DFT results

DFT (r2SCAN) gives kesterite Cu2ZnSnSe4 (I-4) (+2% biaxial strain in the (001) plane) a computed energy gap of 0.00 eV. In the lab, unstrained Cu2ZnSnSe4 (I-4) shows a band gap of 1.0 eV.
DFT (r2SCAN) predicts that tetragonal O4ScTa (I-4m2) (-0.75% uniaxial strain along [001]) has a computed lowest direct band-gap energy E_dir of 3.501 eV.
DFT-PBEsol gives chalcopyrite CdP2Si (-1% biaxial strain in the (001) plane) a computed lowest direct band-gap energy E_dir of 1.352 eV. As measured, unstrained CdP2Si (chalcopyrite, I-42d) has a smallest direct gap of 2.71 eV (90 K, thermoreflectance).
DFT-PBEsol gives tetragonal GeNb2SiTi2 (P4mm) a formation energy of -0.62 eV atom⁻¹.